At the DFT-HSE06 level, Sr₂CuIn₃ intermetallic (No. 8) (on the lattice of Sr2AuIn3) shows a calculated band gap E_g of 0.00 eV.
According to r2SCAN+rVV10, LiScPb2O6 (R3) (+1.6% uniaxial strain along [11-20]) has a total energy per atom referenced to zero strain of 1.502 meV per atom and a uniaxial stress (tension positive) of 2.443 GPa.
At the DFT-r2SCAN level, Ca₂CuIn intermetallic (No. 123) (remark: doubtful) shows a mean magnitude of the group velocity on the Fermi surface of 5.017 10⁵ m/s.
At the DFT-r2SCAN level, calcium iron oxide (Ca₂FeO₃) (No. 164) shows a largest local spin magnetic moment μ_spin of 3.615 Bohr magnetons.
At the DFT-r2SCAN level, m-lanthanum niobate (+1% biaxial strain in the (010) plane) shows a total energy per atom referenced to zero strain of 2.157 meV per atom and a ⟨σ_∥⟩ (tension positive) of 2.438 GPa.
Measurements on Bi0.5Na0.5TiO3 (rhombohedral perovskite, R3c) find a band gap of 3.3 eV. According to DFT-PBEsol, NaBiTi2O6 (Imm2) has a calculated band gap E_g of 2.32 eV.
At the DFT-HSE06 level, LaCoZn intermetallic (No. 187) (remark: doubtful: a missing or small moment may come from starting with too little spin, or none) shows a cell volume per atom of 20.6 A^3/atom.
According to DFT-PBEsol, calcium zinc oxide (CaZn₂O₃) (No. 71) has a Debye temperature (elastic) of 467.8 K and a hole conductivity effective mass (directional harmonic mean) of 1.107 m₀.
At the DFT-r2SCAN level, Mg₆Pd₂Cu intermetallic (No. 164) shows an average DOS within approximately ±0.2 eV of the Fermi level of 0.344 states/eV per atom.
At the DFT-r2SCAN level, WRu₂Cu intermetallic (No. 123) shows a basal-plane ρλ of 4.796 10⁻¹⁶ Ω m² and a ρλ along the c-axis of 8.456 10⁻¹⁶ Ω m².
At the DFT-r2SCAN level, ScAl2Si (I-4m2) shows a formation energy per atom of -0.40 eV per atom.
According to DFT-r2SCAN, ScCdNi₄ intermetallic (No. 216) has a formation energy per atom of -0.35 eV per atom.
At the r2SCANh level, cadmium mercury telluride (CdHg₃Te₄) (No. 121) shows a calculated minimum direct band gap of 0.308 eV.
At the MACE-MPA-0 (machine-learned potential) level, Ti₂CoAl₃ intermetallic (No. 123) shows a c44 of 128.3 GPa, a VRH Poisson's ratio of 0.272, a polycrystalline longitudinal sound velocity of 7.545 km/s, a shear sound speed (polycrystalline) of 4.225 km/s and a Debye temperature (elastic) of 572.4 K.
At the MACE-MPA-0 (machine-learned potential) level, Cu₂HgGeS₂Te₂ (No. 5) shows a formation energy per atom of -0.21 eV per atom.
At the DFT-PBEsol level, magnesium cadmium mercury telluride (MgCd₃Hg₂Te₆) (No. 156) (+1.2% uniaxial strain along [1-100]) (remark: doubtful: differences from other cells or methods may come from unequal k-meshes, smearings or other settings; without LO-TO splitting) shows a top zone-centre optical mode of 256 cm^-1.